{"compound": "RhCuAl2", "space_group": "P4/mmm", "method": "DFT (LDA)", "V/N [A^3/atom]": 12.7}
{"compound": "zinc-blende ZnS", "space_group": "F-43m", "method": "HSE06@PBE", "computed bandgap [eV]": 3.39, "experiment": "band gap 3.66 eV (zincblende, 300 K)"}
{"compound": "delafossite AgInO2", "space_group": "R-3m", "system": "at 10 GPa", "method": "WC", "V/N [A^3/atom]": 13.9, "experiment": "AgInO2 (R-3m) at ambient pressure: volume 14.63 Å³/atom (diffraction)"}
{"compound": "hexagonal diamond Si", "system": "-1.5% biaxial strain parallel to (10-10)", "method": "DFT-r2SCAN", "cell parameter along the c axis [Å]": 6.241, "density [g/cm3]": 2.373, "avg. NN distance r_NN [Å]": 2.331, "shortest bond length from Si to its first coordination sphere [Å]": 2.331, "first-shell Si bond distance (max.) [Å]": 2.345, "(10-10) out-of-plane strain [%]": 0.698, "experiment": "unstrained Si (Fd-3m): density 2329 kg/m³ (293 K); unstrained Si (δ, hP4, P63/mmc): a = 3.8, c = 6.28 Å (metastable, decompressed from β-Si)"}
{"compound": "A15 V3Sb", "method": "PET-OMAD-S (machine-learned potential)", "V/N [A^3/atom]": 14.4, "experiment": "volume 14.71 Å³/atom (diffraction)"}
{"compound": "LiPN2", "space_group": "I-42d", "system": "P = 15 GPa", "method": "DFT-PBEsol", "unit cell dimension a [Å]": 4.386, "cell parameter along the c axis [Å]": 7.070, "density [g/cm3]": 3.220, "avg. NN distance r_NN [Å]": 1.711, "shortest bond length from P to its first coordination sphere [Å]": 1.621, "first-shell P bond distance (max.) [Å]": 1.621, "experiment": "LiPN2 (tetragonal, I-42d) at ambient pressure: a = 4.566, c = 7.145 Å"}
{"compound": "rock-salt CaSe", "system": "P = 6 GPa", "method": "DFT-PBEsol", "computed bandgap [eV]": 1.59, "experiment": "CaSe (NaCl type, Fm-3m) at ambient pressure: band gap 3.85 eV (single crystal, 2 K, indirect, X conduction band to Γ valence band)"}
{"compound": "ZrNbC2", "space_group": "P-3m1", "method": "MACE-MPA-0 (machine-learned potential)", "remark": "without LO-TO splitting", "highest optical phonon frequency at Γ [cm-1]": 536}
{"compound": "AuAg2Cd", "space_group": "P-3m1", "method": "DFT-PBEsol", "second-order elastic constant C13 [GPa]": 87.54, "second-order elastic constant C33 [GPa]": 182.6, "second-order elastic constant C44 [GPa]": 27.46, "Drude plasma energy ħω_p averaged over directions [eV]": 7.836, "free-carrier plasma energy in the ab plane [eV]": 7.779, "Drude plasma frequency for light polarized along c [eV]": 7.949}
{"compound": "MoP", "space_group": "P-6m2", "system": "-1.5% strain applied along the [11-20] axis", "method": "DFT-PBE", "near-Fermi-level density of states (DOS, window half-width ≈ 0.2 eV) [states/eV per atom]": 0.394, "average Fermi velocity [10⁵ m/s]": 6.153, "Drude plasma energy ħω_p averaged over directions [eV]": 5.442, "ρ_0λ averaged over transport directions [10⁻¹⁶ Ω m²]": 11.23, "strain energy per atom [meV/atom]": 2.856, "uniaxial stress (+ tensile, − compressive) [GPa]": -4.284}
{"compound": "NbAs", "space_group": "I41md", "system": "P = 2.5 GPa", "method": "PET-OMAD-S (machine-learned potential)", "second-order elastic constant C44 [GPa]": 78.69, "VRH Poisson's ratio": 0.297, "polycrystalline longitudinal elastic wave velocity v_l [km s⁻¹]": 5.732, "transverse acoustic velocity v_T in polycrystalline form [km s⁻¹]": 3.081, "θ_D from elastic constants [K]": 398.8, "experiment": "NbAs (Weyl semimetal phase, I41md) at ambient pressure: Debye temperature 450 K (single crystal, calorimetric, thermal relaxation calorimetry)"}
{"compound": "CuGaSe2", "space_group": "I-42d", "system": "on the lattice of CuGaS2", "method": "mBJ", "computed bandgap [eV]": 1.92, "experiment": "unstrained CuGaSe2 (chalcopyrite, I-42d): band gap 1.72 eV"}
{"compound": "body-centered cubic Sr", "method": "PET-OMAD-S (machine-learned potential)", "bulk elastic modulus [GPa]": 12, "experiment": "Sr (Fm-3m): bulk modulus 12.1 GPa"}
{"compound": "Ba3SrN2Br2", "space_group": "Pm", "method": "DFT-PBEsol", "remark": "doubtful", "m_h* (harmonic average over directions) [m0]": 1.658}
{"compound": "NaPF6", "space_group": "Fm-3m", "system": "+4.5% biaxial strain parallel to (001), zero out-of-plane strain", "method": "DFT-r2SCAN", "computed bandgap [eV]": 8.10}
{"compound": "zinc-blende SiC", "system": "+2% biaxial strain parallel to (110)", "method": "DFT-PBEsol", "electron effective mass [m0]": 0.29, "experiment": "unstrained SiC (cubic, F-43m): electron mass 0.345 m_e (average mass at X valley)"}
{"compound": "TiPtSi", "space_group": "F-43m", "method": "PET-OMAD-S (machine-learned potential)", "V/N [A^3/atom]": 16.6}
{"compound": "cubic HgF2", "system": "-1.6% strain applied along the [111] axis", "method": "PBE+D3(BJ)", "strain energy per atom [meV/atom]": 0.287, "uniaxial stress (+ tensile, − compressive) [GPa]": -0.530}
{"compound": "Mo3Au", "space_group": "Fm-3m", "method": "MACE-MPA-0 (machine-learned potential)", "remark": "doubtful: the cell and its end members may not have kept one structure", "ΔH_mix from the Im-3m end members Mo and Au [meV/atom]": 414.5}
{"compound": "wurtzite BP", "space_group": "P63mc", "method": "WC", "remark": "doubtful: it includes the strain energy of another functional's geometry", "E − E_ZB [meV/atom]": 10.22}
{"compound": "SnGe4Pb", "space_group": "I-4m2", "method": "DFT-r2SCAN", "V/N [A^3/atom]": 27.7}
{"compound": "TaRuNiAl", "space_group": "P4mm", "method": "DFT-PBEsol", "θ_D from elastic constants [K]": 333.6}
{"compound": "LaYO3", "space_group": "P3m1", "system": "at 3 GPa", "method": "DFT-PBEsol", "remark": "doubtful", "m_h* (harmonic average over directions) [m0]": 1.114}
{"compound": "D022 TiAl3", "system": "+0.75% biaxial strain parallel to (001)", "method": "SevenNet-l3i5 (machine-learned potential)", "remark": "without LO-TO splitting", "highest optical phonon frequency at Γ [cm-1]": 311}